DFT results

Q: What does r²SCAN give for Ru6Al5Si [Cmmm]?
A: The ΔE_f is -0.75 eV per atom.

Task: estimate the r²SCAN result for Ir2NiCuAl2 [P4mm, tetragonal].
Answer: density of states within about 0.4 eV of the Fermi energy 0.489 states/eV per atom

Q: What does GGA-PBEsol give for RuFe3Ga4 [P4/mmm, tetragonal] (remark: without LO-TO splitting)?
A: The highest Γ-point phonon frequency is 257 cm^-1.

Q: What does PBEsol+D3(BJ) give for C12H6S6 [C2/c, monoclinic] (in the unit cell of C12H6Se6)?
A: The electron effective mass m* is 3.63 m_e.

Q: What does PET-OMAD-S (machine-learned potential) give for In5AlP4Sb2 [Cm] (+0.5% uniaxial strain along [010])?
A: The cell volume per atom is 27.4 Å^3/atom.

Q: What does r²SCAN give for Ta3AgAu [Cm, monoclinic]?
A: The cell volume per atom is 17.5 Å^3/atom.

Task: estimate the optPBE-vdW result for Cu2InBSe4 [C2, monoclinic].
Answer: median energy of optical excitations 3.753 eV

Q: What does PET-OMat-S (machine-learned potential) give for Fe4Pt [I4/m]?
A: The cell volume per atom is 12.6 Å^3/atom.

Q: What does HSE give for K2PuCl6 [C2/m, monoclinic]?
A: The cell volume per atom is 33.7 Å^3/atom.
Experimentally, K2PuCl6 (C2/m) has a volume of 31.14 Å³/atom (diffraction).

Task: estimate the PET-OMAD-S+D3(BJ) (machine-learned potential) result for Hg3SSe2 [P3m1].
Answer: cell volume per atom 26.7 Å^3/atom

Q: What does r2SCAN+rVV10 give for Sc3C [R-3c, rhombohedral] (remark: doubtful: it includes the strain energy of another functional's geometry)?
A: The ΔE_f is -0.36 eV per atom.

Q: What does PET-MAD-S 1.6 (machine-learned potential) give for Ge6Si3C [R3m]?
A: The cell volume per atom is 19.8 Å^3/atom.